Crystal	Space group	System	Theory	Remark	Result	experimental value
cubic BAs	F-43m	-	PET-OMAD-S (machine-learned potential)	-	mean lattice thermal conductivity at 300 K 761.7 W/(m K); mean lattice thermal conductivity at 300 K with a single isotope of each element 831.0 W/(m K)	thermal conductivity = 1320 W/(m K) (295 K)
cubic cadmium(II) telluride	-	-	PET-OMat-S (machine-learned potential)	-	mean lattice thermal conductivity at 300 K 5.854 W/(m K); mean lattice thermal conductivity at 300 K with a single isotope of each element 5.959 W/(m K)	thermal conductivity = 5.714 W/(m K) (295 K, photopyroelectric)
hexagonal lanthanum oxysulphide	-	-	PET-OMAD-S+D3(BJ) (machine-learned potential)	-	mean lattice thermal conductivity at 300 K 8.479 W/(m K); lattice thermal conductivity across the c axis at 300 K 10.15 W/(m K); lattice thermal conductivity along the c axis at 300 K 5.130 W/(m K); mean lattice thermal conductivity at 300 K with a single isotope of each element 8.498 W/(m K)	thermal conductivity = 5 W/(m K) (hexagonal, single crystal)
ordered Hg₀.₅Mg₀.₅S	No. 156	-	PET-MAD-S 1.6 (machine-learned potential)	doubtful	mean lattice thermal conductivity at 300 K 3.275 W/(m K); lattice thermal conductivity across the c axis at 300 K 4.143 W/(m K); lattice thermal conductivity along the c axis at 300 K 1.538 W/(m K); mean lattice thermal conductivity at 300 K with a single isotope of each element 3.335 W/(m K)	-
ordered AlAs₀.₅P₀.₅	No. 115	superlattice with 2/2 periodicity	PET-OMat-S+D3(BJ) (machine-learned potential)	-	mean lattice thermal conductivity at 300 K 40.56 W/(m K); lattice thermal conductivity across the c axis at 300 K 45.84 W/(m K); lattice thermal conductivity along the c axis at 300 K 30.01 W/(m K); mean lattice thermal conductivity at 300 K with a single isotope of each element 40.56 W/(m K)	-
Sc3GaN4	R-3m	-	PET-OMAD-S (machine-learned potential)	-	mean lattice thermal conductivity at 300 K 9.860 W/(m K); lattice thermal conductivity across the c axis at 300 K 12.19 W/(m K); lattice thermal conductivity along the c axis at 300 K 5.193 W/(m K); mean lattice thermal conductivity at 300 K with a single isotope of each element 9.894 W/(m K)	-
half-Heusler hafnium nickel stannide	No. 216	biaxial ε∥ = +1.2%, (001) plane	PET-OMAD-S (machine-learned potential)	-	mean lattice thermal conductivity at 300 K 13.63 W/(m K); lattice thermal conductivity across the c axis at 300 K 13.18 W/(m K); lattice thermal conductivity along the c axis at 300 K 14.55 W/(m K); mean lattice thermal conductivity at 300 K with a single isotope of each element 13.96 W/(m K)	unstrained HfNiSn (F-43m): thermal conductivity = 12 W/(m K) (300 K); unstrained HfNiSn (half-Heusler, F-43m): thermal conductivity = 6.7 W/(m K) (298 K); unstrained HfNiSn (half-Heusler, MgAgAs type, F-43m): thermal conductivity = 7 W/(m K) (298 K)
galena (PbS)	Fm-3m	-	PBEsol	-	mean lattice thermal conductivity at 300 K 2.004 W/(m K); mean lattice thermal conductivity at 300 K with a single isotope of each element 2.006 W/(m K)	thermal conductivity = 3 W/(m K) (300 K, less the electrons' part, quoted experimental lattice conductivity)
zinc-blende aluminum monophosphide	No. 216	+2% uniaxial strain parallel to [001]	PET-OMAD-S (machine-learned potential)	-	mean lattice thermal conductivity at 300 K 84.27 W/(m K); lattice thermal conductivity across the c axis at 300 K 82.71 W/(m K); lattice thermal conductivity along the c axis at 300 K 87.41 W/(m K); mean lattice thermal conductivity at 300 K with a single isotope of each element 84.27 W/(m K)	unstrained AlP (cubic, F-43m): thermal conductivity = 92 W/(m K); unstrained AlP (sphalerite, F-43m): thermal conductivity = 92 W/(m K) (300 K); unstrained AlP (zincblende, F-43m): thermal conductivity = 90 W/(m K) (298 K)
GaInN2	P3m1	-	PET-OMat-S (machine-learned potential)	-	mean lattice thermal conductivity at 300 K 53.77 W/(m K); lattice thermal conductivity across the c axis at 300 K 60.78 W/(m K); lattice thermal conductivity along the c axis at 300 K 39.77 W/(m K); mean lattice thermal conductivity at 300 K with a single isotope of each element 56.19 W/(m K)	-
ordered In₀.₅Al₀.₅N	No. 26	-	PET-OMat-S (machine-learned potential)	-	mean lattice thermal conductivity at 300 K 61.87 W/(m K); mean lattice thermal conductivity at 300 K with a single isotope of each element 62.23 W/(m K)	-
BeZnS₂	No. 115	-3.6% uniaxial strain parallel to [100]	PET-OMAD-S (machine-learned potential)	-	mean lattice thermal conductivity at 300 K 32.46 W/(m K); lattice thermal conductivity across the c axis at 300 K 36.73 W/(m K); lattice thermal conductivity along the c axis at 300 K 23.93 W/(m K); mean lattice thermal conductivity at 300 K with a single isotope of each element 36.23 W/(m K)	-